Calculated properties

r2SCAN gives tetragonal Ni4BeBH2 (space group I422, no. 97) a density of 7.31 g/cm³, a cohesive energy of 4.32 eV/atom and a states at Fermi level of 0.339 per eV per atom.

r²SCAN+U gives monoclinic MnGeO2 (space group C2/c, no. 15) a density of 5.02 g/cm³ and an energy above competing phases of 220 meV/atom.

r2SCAN predicts that tetragonal SrMn2Sb2 (space group I41md, no. 109) has a volume of 28.4 Å³ per atom.

r²SCAN+rVV10 gives orthorhombic LiFeCl3 (space group Fddd, no. 70) a net magnetic moment of 0.00 μB per atom.

PBEsol predicts that Cu3Au-type Ni3In has a volume of 12.5 Å³ per atom.

PBE predicts that TiCuGe (space group Pnma) has a shear modulus of 58 GPa and a Young's modulus of 153 GPa.

r2SCAN gives La3MnSb2O3 (space group P4/nmm) a volume of 22.5 Å³ per atom.

HSE06 predicts that orthorhombic Ba4In2Ti2O11 (space group Amm2, no. 38) has a computed band gap of 3.40 eV.

r2SCAN gives monoclinic CsSnI2Cl (space group Cm, no. 8) a density of 4.04 g/cm³, an energy above competing phases of 24 meV/atom and a cohesive energy of 2.79 eV/atom.

r2SCAN gives BPO4 (space group C2221) a formation energy of -2.46 eV per atom.

r²SCAN+U gives rhombohedral VMo3O6 (space group R3, no. 146) a volume of 11.6 Å³ per atom.

r²SCAN+U gives hexagonal CsCoBr3 (space group P63/mmc, no. 194) a formation energy of -1.28 eV per atom.

PBE with spin-orbit coupling, by independent particles and with the shift to HSE06's gap, where absorption reaches 1 per μm gives CsLiPtSe3 (space group P21/m) (gap: HSE06, wavelength: 589, thickness: 500) (remark: by direct transitions alone, 0.31 eV above the indirect gap) a photon energy at which absorption reaches 1 per μm with spin-orbit coupling of 1.55 eV.

r2SCAN predicts that rhombohedral Sr8Ca2O9 (space group R-3m, no. 166) has a net magnetic moment of 0.00 μB per atom.

r²SCAN+rVV10 gives HgIBr (space group P213) a volume of 38.0 Å³ per atom.

r2SCAN predicts that tetragonal RbNaPdH2 (space group I4mm, no. 107) has a formation energy of -0.25 eV per atom.

r2SCAN gives tetragonal ordered Hf0.75Ti0.25O2 (space group I-42m, no. 121) an electronic permittivity by r2SCAN of 4.99.

r2SCAN predicts that CuBS3 (space group P21/c) has a formation energy of -0.31 eV per atom.

HSE06 predicts that hexagonal NaTlCl2 (space group P63/mmc, no. 194) has a computed least direct gap of 4.25 eV.

r²SCAN+U predicts that V2O(PO4) (space group I41/amd) has a largest atomic moment of 1.92 μB, a magnetisation of 0.65 T and a lead of parallel spins over the best other order of 5 meV per magnetic atom. In the lab, V2O(PO4) (C2/c) shows an ordered moment of 1.2 μB (single crystal, for V, 4 K, single-crystal neutron diffraction). In the lab, VP0.5O2.5 (alloy, C2/c) shows a saturation moment per atom of 0.0775 μB (2 K, magnetisation).

PBE predicts that hexagonal NaAu3Si2 (space group P6/mmm, no. 191) has a formation energy of -0.07 eV per atom.

r²SCAN+rVV10 gives trigonal Sc3CNCl2 (space group P3m1, no. 156) a computed band gap of 0.94 eV.

optB86b-vdW gives AlCl2F (space group Cmc21) a density of 1.82 g/cm³ and an energy above competing phases of 132 meV/atom.

r2SCAN predicts that cubic Ni8B (space group Fm-3m, no. 225) has a net magnetic moment of 0.40 μB per atom.